DFT results

S2 Se2 Sn1 V1, 2D slab by GGA-PBE (remark: doubtful) -> net magnetic moment μ 0.1 μB/atom
O2 Rh1 S2 Sr2 (Imm2, No. 44) by GGA-PBE -> net magnetic moment μ 0.1 μB/atom
Au1 Ce1 Sn1 (P6_3mc, No. 186), uniaxially strained by +2% along [0001] by MS2 -> net magnetic moment μ 0.3 μB/atom
Au3 Ni5 (I4/mmm, No. 139), -1% isotropic strain within the (110) plane by GGA-PBE -> net magnetic moment μ 0.3 μB/atom
Co1 Ni1 Pd1 Pt1 (Pmmm, No. 47) by GGA-PBEsol -> net magnetic moment μ 0.9 μB/atom
MnCoNiAl (P4mm), +1.5% shear strain between [110] and [001] by GGA-PBEsol -> net magnetic moment μ 1.1 μB/atom; vs expt.: unstrained MnCoNiAl (alloy, Pm-3m): saturation moment per atom = 1.175 μB (5 K, magnetisation isotherm to 50 kOe)
Cr2 F6 K1 Tl1 (Fm-3m, No. 225), +1% isotropic strain within the (001) plane by DFT-LDA -> net magnetic moment μ 0.8 μB/atom
Co2 Ir1 (P-3m1, No. 164), at 5 gigapascals by GGA-PBE (remark: not the ground state) -> net magnetic moment μ 1.1 μB/atom
Co1 Ir1 (Pm, No. 6), -3% isotropic strain within the (010) plane by optB88-vdW -> net magnetic moment μ 0.7 μB/atom
Co1 Mo2 Ru1 Ta4 (R-3m, No. 166), biaxially strained by +2% in the (0001) plane, cell otherwise fixed by GGA-PBEsol -> net magnetic moment μ 0.1 μB/atom
Fe2 Ni3 (I4/mmm, No. 139) by WC -> net magnetic moment μ 1.4 μB/atom; vs expt.: Fe0.4Ni0.6 (alloy, Fm-3m): saturation moment per atom = 1.5 μB (magnetisation)
La2MnFeO6 (P4/mmm), at 5 GPa by HSE06 hybrid DFT (remark: doubtful) -> net magnetic moment μ 0.9 μB/atom
Ag3 Cr1 Fe3 O8 (C2/m, No. 12) by r2SCAN meta-GGA -> net magnetic moment μ 0.1 μB/atom
Fe2 Ni8 Pd1 Pt1 (Pm, No. 6) by GGA-PBE -> net magnetic moment μ 0.9 μB/atom
Fe1 O6 S1 Sr2 (Fm-3m, No. 225) by GGA-PBE -> net magnetic moment μ 0.4 μB/atom
Au4Co2Pd3Sb3 (P3m1) by vdW-DF -> net magnetic moment μ 0.3 μB/atom